r2SCAN gives MgTiPd<sub>2</sub> [Fm-3m, no. 225] a mass per unit volume of 7.57 g/cm3, an E<sub>compound</sub> − E<sub>competing</sub> phases of 28 meV/atom, an E<sub>coh</sub> per atom of 4.26 eV/atom and an electronic DOS g(E<sub>F</sub>) of 0.75 per eV per atom.

HSE06+D3 gives Bi<sub>3</sub>Al<sub>3</sub>W<sub>2</sub>Se<sub>13</sub> [P312, no. 149] an atomic volume of 24.4 A^3/atom.

r2SCAN gives ZnIn<sub>2</sub>GeN<sub>4</sub> [P-4, no. 81] a calculated electronic band gap of 0.49 eV.

r²SCAN+U gives Ag<sub>2</sub>MoO<sub>5</sub> [P-1, no. 2] a compression modulus of 60 GPa.

r2SCAN predicts that Ni<sub>9</sub>AlSi<sub>2</sub> [P-3m1, no. 164] has an atomic volume of 10.6 A^3/atom.

r²SCAN+U predicts that Ba<sub>2</sub>Ga<sub>2</sub>O<sub>5</sub> [Imma, no. 74] has a net magnetization of 0.00 μ_B/atom.

r²SCAN+rVV10 predicts that ThHf<sub>2</sub>S<sub>6</sub> [P-31m, no. 162] has a ΔE<sub>f</sub> of -1.87 eV/atom.

r²SCAN+rVV10 predicts that Cs7Zn12InSe16 [P1] has an elastic shear modulus of 15 GPa and an E of 39 GPa.

HSE06 gives BaMg<sub>2</sub>N<sub>2</sub> [P-3m1, no. 164] a calculated electronic band gap of 1.94 eV.

HSE06+D3 predicts that Si<sub>2</sub>H<sub>2</sub>S<sub>3</sub> [Pnma, no. 62] has a ΔE<sub>f</sub> of -0.45 eV/atom.

r²SCAN+rVV10 predicts that the (010) La<sub>6</sub>Si<sub>2</sub>O<sub>3</sub>N<sub>6</sub> surface [P-1, no. 2] (remark: about 0.6 eV less on a face of like energy) has an E<sub>vac</sub> − E<sub>VBM</sub> (semilocal DFT) of 2.81 eV and a CBM depth below vacuum (semi-local functional) of 2.27 eV.

an estimate of Ce³⁺'s light (r²SCAN+U ΔSCF and a learned potential's force constants) predicts that LuAM (Lu<sub>4</sub>Al<sub>2</sub>O<sub>9</sub>) has an estimated Ce³⁺ Stokes shift of 0.19 eV and an estimated PL linewidth of each Ce(III) doublet component at T = 300 K of 186 meV.

r2SCAN predicts that the (016) NiPd<sub>3</sub>Si<sub>4</sub> surface [P2<sub>1</sub>/m, no. 11] (treated as non-magnetic) has a WF of 4.69 eV.

r2SCAN predicts that Co<sub>2</sub>Al<sub>9</sub> [P2<sub>1</sub>/c, no. 14] has a minimum swap energy ΔE<sub>swap</sub> over pairs of unlike atoms of 2.22 eV.

r2SCAN predicts that the (112) LaNiGe surface [I4<sub>1</sub>md, no. 109] (remark: on the Ni side of (112), nearest to Ni) has a final-state energy for CH<sub>4</sub> dissociation onto adjacent sites (r2SCAN) of -0.45 eV.

HSE06 gives MgTe [Pa-3, no. 205] a calculated minimum direct band gap of 2.31 eV and a calculated electronic band gap E<sub>g</sub> with SOC included of 2.07 eV. In experiments on MgTe (F-43m), the band gap is 3.5 eV (quoted in the Experimental column of Table 1). In experiments on MgTe (phase not stated), the band gap is 3.5 eV (approximate).

r2SCAN gives orthorhombic RuB<sub>2</sub> an elastic shear modulus of 181 GPa and an E of 451 GPa. In the lab, it shows a Young's modulus of 366 GPa (polycrystal, nanoindentation).

HSE06 predicts that Y<sub>3</sub>Ge<sub>2</sub>Si [Cmcm, no. 63] has a calculated electronic band gap of 0.00 eV.

r2SCAN gives the (41-50) K<sub>2</sub>Hf<sub>3</sub>Pd<sub>9</sub>P<sub>7</sub> surface [P-6, no. 174] (remark: perhaps lowered by a distortion) a surface energy of 0.98 J m-2.

r²SCAN+rVV10 gives ScGeTe3 [R-3] a ΔE<sub>f</sub> of -0.77 eV/atom.

r²SCAN+rVV10 gives Rb2Ge2SiO7 [P21] a ΔE<sub>f</sub> of -2.23 eV/atom.

HSE06 predicts that PbBi3Ge5O14(AsO4) [P1] has a calculated electronic band gap E<sub>g</sub> with SOC included of 2.97 eV, a mass per unit volume of 5.91 g/cm3 and an E<sub>compound</sub> − E<sub>competing</sub> phases of 37 meV/atom.

r2SCAN gives Ir<sub>4</sub>Be<sub>3</sub>Zn<sub>2</sub> [I4/mmm, no. 139] an elastic shear modulus of 105 GPa and an E of 271 GPa.

r2SCAN predicts that La<sub>2</sub>WO<sub>6</sub> [Ccce, no. 68] has a calculated electronic band gap of 3.60 eV.

r2SCAN gives the (112) LiLu<sub>2</sub>BiO<sub>6</sub> surface [P2<sub>1</sub>/c, no. 14] (remark: perhaps lowered by a distortion) a surface energy of 1.11 J m-2.

the study of a defect (r²SCAN, against HSE06's band edges) gives the H<sub>i</sub> defect in Ho<sub>3</sub>PON<sub>4</sub> [I4/mcm, no. 140] a H⁺ interstitial formation energy at the valence band edge of -0.39 eV and a ΔH<sub>f</sub> of the defect at E<sub>F</sub> = E<sub>VBM</sub> + E<sub>g</sub>/2 in its most favorable growth limit of 0.97 eV.

r²SCAN+rVV10 predicts that Mg6AsPN2 [Pmn21] has a ΔE<sub>f</sub> of -0.92 eV/atom.

r2SCAN gives GaZr<sub>4</sub>P<sub>2</sub>Te<sub>4</sub> [Pmma, no. 51] an elastic shear modulus of 28 GPa and an E of 69 GPa.

r2SCAN predicts that Pa<sub>2</sub>UTa<sub>3</sub>C<sub>6</sub> [P6<sub>3</sub>/mcm, no. 193] has a ΔE<sub>f</sub> of -0.63 eV/atom.

a fit to the RPA's screening (on r²SCAN's bands) gives BiTeO<sub>4</sub> [Cc, no. 9] a range-separation parameter μ of 1.35 Å⁻¹.

r²SCAN+rVV10 gives Mn<sub>2</sub>Ga<sub>2</sub>Se<sub>5</sub> [P-3m1, no. 164] an energy of exfoliation of 16.3 meV Å⁻².

HSE06 gives LiLaTe<sub>2</sub> [R-3m, no. 166] a calculated minimum direct band gap of 2.62 eV and a calculated electronic band gap E<sub>g</sub> with SOC included of 1.38 eV.